With GGA-PBEsol, we obtain for ordered Si$_{2.5}$Ge$_{0.5}$C$_2$ (space group Imm2, No. 44) (uniaxially strained by -1% along [010]) a DOS within ~0.2 eV of E$_F$ of 0.091 states/eV per atom, a strain-induced change in total energy of 1.024 meV per atom and a σ (uniaxial, tension positive) of -2.527 GPa.
With MS2, we obtain for MnZn (space group Pm-3m, No. 221) a DOS within ~0.2 eV of E$_F$ of 0.369 states/eV per atom, a mean Fermi speed of 3.638 10⁵ m/s, a spin polarization P close to the Fermi level of -36.16 % and a largest local magnetic moment (spin contribution) of 2.844 μB. In the lab, Mn0.50Zn0.50 (alloy, β1, CsCl type, Pm-3m) shows an ordered moment of 3.4 μB (for Mn, canted, total Mn moment, neutron diffraction).
With DFT-LDA, we obtain for CrNbTe$_4$ (space group P2/m, No. 10) (keeping the CrVTe$_4$ lattice) a DOS within ~0.2 eV of E$_F$ of 0.549 states/eV per atom, a spin polarization P close to the Fermi level of 0.70 % and a largest local magnetic moment (spin contribution) of 2.438 μB.
With GGA-PBEsol, we obtain for LaTi$_2$SbO$_6$ (space group Cm, No. 8) (at a pressure of 4 GPa) a DOS within ~0.2 eV of E$_F$ of 0.134 states/eV per atom.
Calculations on Nb4CN3 (space group P3m1) (-0.75% biaxial strain in the (0001) plane) with GGA-PBE yield a DOS within ~0.2 eV of E$_F$ of 0.385 states/eV per atom, a strain-induced change in total energy of 1.318 meV per atom and an average in-plane normal stress (+ tensile, − compressive) of -2.119 GPa.
Calculations on Pb2GeSi (space group R3m) (on the lattice of Sn2GeSi) with TPSS yield a DOS within ~0.2 eV of E$_F$ of 0.624 states/eV per atom and a mean Fermi speed of 6.563 10⁵ m/s.
With r²SCAN, we obtain for hcp Ru (space group P6$_3$/mmc, No. 194) ((10-10) in-plane biaxial strain of +1.5%) a DOS within ~0.2 eV of E$_F$ of 0.819 states/eV per atom, a mean Fermi speed of 6.488 10⁵ m/s, a strain-induced change in total energy of 12.98 meV per atom and an average in-plane normal stress (+ tensile, − compressive) of 10.04 GPa.
With r2SCAN+rVV10, we obtain for RuCo$_3$Si$_4$ (space group R3, No. 146) ((0001) in-plane biaxial strain of +1%) a DOS within ~0.2 eV of E$_F$ of 0.469 states/eV per atom, a spin polarization P close to the Fermi level of -46.13 % and a largest local magnetic moment (spin contribution) of 0.545 μB.
With GGA-PBE, we obtain for VTiCN (space group R3m, No. 160) (uniaxially strained by -1.2% along [0001]) a DOS within ~0.2 eV of E$_F$ of 0.435 states/eV per atom and a mean Fermi speed of 4.220 10⁵ m/s.
With MS2, we obtain for PtNi3 (space group Pmmm) a DOS within ~0.2 eV of E$_F$ of 0.689 states/eV per atom, a mean Fermi speed of 4.195 10⁵ m/s, a spin polarization P close to the Fermi level of -44.88 % and a largest local magnetic moment (spin contribution) of 0.877 μB.
With GGA-PBE, we obtain for WHfCSi (space group R3m, No. 160) (keeping the WTiCSi lattice) a DOS within ~0.2 eV of E$_F$ of 0.550 states/eV per atom and a mean Fermi speed of 4.193 10⁵ m/s.
With GGA-PBE, we obtain for rutile VO$_2$ (space group P4$_2$/mnm, No. 136) a DOS within ~0.2 eV of E$_F$ of 0.513 states/eV per atom and a spin polarization P close to the Fermi level of 96.19 %.
Calculations on Ni$_3$AuCu$_2$Sn$_2$ (space group Pm, No. 6) with revPBE yield a DOS within ~0.2 eV of E$_F$ of 0.566 states/eV per atom.
With GGA-PBE, we obtain for infinite-layer CaCuO$_2$ a DOS within ~0.2 eV of E$_F$ of 0.189 states/eV per atom and a mean Fermi speed of 6.340 10⁵ m/s.
Calculations on Co$_2$CuAl (space group P3m1, No. 156) with LAK yield a DOS within ~0.2 eV of E$_F$ of 0.515 states/eV per atom, a mean Fermi speed of 3.522 10⁵ m/s, a spin polarization P close to the Fermi level of -41.98 % and a largest local magnetic moment (spin contribution) of 2.038 μB.
Calculations on Fe$_2$Co$_2$Pd (space group I4mm, No. 107) ((100) biaxial strain, ε$_∥$ = +2.25%, ε$_⊥$ = 0) with DFT-LDA yield a DOS within ~0.2 eV of E$_F$ of 0.805 states/eV per atom, a spin polarization P close to the Fermi level of -43.47 %, a largest local magnetic moment (spin contribution) of 2.695 μB, a strain-induced change in total energy of 16.90 meV per atom and an average in-plane normal stress (+ tensile, − compressive) of 10.29 GPa.
Calculations on Pt$_3$Al (space group Pm-3m, No. 221) (uniaxially strained by +1.5% along [110]) with SCAN yield a DOS within ~0.2 eV of E$_F$ of 0.539 states/eV per atom and a mean Fermi speed of 3.987 10⁵ m/s.
Calculations on Co$_2$HfSi$_2$ (space group I4/mmm, No. 139) (at a pressure of 16 GPa) with LDA (VWN) yield a DOS within ~0.2 eV of E$_F$ of 0.461 states/eV per atom.
Calculations on Ca$_2$TiNbO$_6$ (space group P4/mmm, No. 123) with MS2 yield a DOS within ~0.2 eV of E$_F$ of 0.198 states/eV per atom.
Calculations on NiPt$_3$Al$_6$ (space group P3m1, No. 156) with GGA-PBEsol yield a DOS within ~0.2 eV of E$_F$ of 0.192 states/eV per atom.
Calculations on MnP-type NiSi (space group Pnma) (+2.4% biaxial strain in the (001) plane) with GGA-PBEsol yield a DOS within ~0.2 eV of E$_F$ of 0.247 states/eV per atom, a strain-induced change in total energy of 11.96 meV per atom and an average in-plane normal stress (+ tensile, − compressive) of 6.484 GPa.
With GGA-PBEsol, we obtain for Pt$_2$Pd$_2$GeSi$_3$ (space group Pm, No. 6) (uniaxially strained by -2.4% along [100]) a DOS within ~0.2 eV of E$_F$ of 0.260 states/eV per atom, a strain-induced change in total energy of 5.104 meV per atom and a σ (uniaxial, tension positive) of -4.727 GPa.
With PBE+D3(BJ), we obtain for 2H-TaS$_2$ a DOS within ~0.2 eV of E$_F$ of 0.740 states/eV per atom, a polarization-averaged intraband plasma energy of 3.175 eV, a basal-plane Drude plasma energy ħω_p of 3.747 eV, a direction-averaged resistivity scaling figure of merit (ρ$_{0λ}$) of 15.39 10⁻¹⁶ Ω m² and a ρ$_{0λ}$ within the basal plane of 11.05 10⁻¹⁶ Ω m². In the lab, TaS2 (P63/mmc) shows a plasma energy of 2.98 eV (roughly, in the basal plane, from the integrated optical conductivity, on a single crystal).
Calculations on ordered Ta$_{0.5}$Nb$_{0.5}$C (space group P-6m2, No. 187) (shear strain of +4.5% between the [11-20] and [1-100] directions) with r²SCAN yield a DOS within ~0.2 eV of E$_F$ of 0.761 states/eV per atom and a mean Fermi speed of 3.566 10⁵ m/s.
Calculations on Fe$_2$Co$_2$PdNi$_3$ (space group Pmm2, No. 25) (shear strain of +3% between the [100] and [010] directions) with GGA-PBEsol yield a DOS within ~0.2 eV of E$_F$ of 0.760 states/eV per atom, a spin polarization P close to the Fermi level of -57.24 %, a largest local magnetic moment (spin contribution) of 2.911 μB, a strain-induced change in total energy of 4.709 meV per atom and a shear stress τ of 4.433 GPa.
With DFT-LDA, we obtain for trigonal VWS2Se2 (space group P3m1, #156) (in the unit cell of TaWS2Se2) a DOS within ~0.2 eV of E$_F$ of 0.493 states/eV per atom, a spin polarization P close to the Fermi level of -20.83 % and a largest local magnetic moment (spin contribution) of 0.384 μB.
With GGA-PBE, we obtain for TaMoN$_2$ (space group P-6m2, No. 187) a DOS within ~0.2 eV of E$_F$ of 0.451 states/eV per atom and a mean Fermi speed of 4.800 10⁵ m/s.
Calculations on Pb$_2$CuIn (space group P4/mmm, No. 123) (keeping the Pt$_2$CuIn lattice) with DFT-LDA yield a DOS within ~0.2 eV of E$_F$ of 0.293 states/eV per atom and a mean Fermi speed of 12.47 10⁵ m/s.
With GGA-PBE, we obtain for Fe$_2$RuPd$_2$Ni$_3$ (space group Pmm2, No. 25) ((010) in-plane biaxial strain of +0.75%) a DOS within ~0.2 eV of E$_F$ of 1.077 states/eV per atom, a spin polarization P close to the Fermi level of -13.65 %, a largest local magnetic moment (spin contribution) of 3.063 μB, a strain-induced change in total energy of 0.963 meV per atom and an average in-plane normal stress (+ tensile, − compressive) of 1.827 GPa.
Calculations on VWS3Se (space group P3m1) with DFT-LDA yield a DOS within ~0.2 eV of E$_F$ of 0.467 states/eV per atom, a spin polarization P close to the Fermi level of -9.57 % and a largest local magnetic moment (spin contribution) of 0.388 μB.
With GGA-PBE, we obtain for a two-dimensional (2D) nanosheet of TiGePTe$_2$ (biaxially strained in plane by -1%) a DOS within ~0.2 eV of E$_F$ of 0.473 states/eV per atom.
With r2SCAN+rVV10, we obtain for TaTeF$_2$ (space group P4/mmm, No. 123) a DOS within ~0.2 eV of E$_F$ of 0.535 states/eV per atom and a mean Fermi speed of 4.837 10⁵ m/s.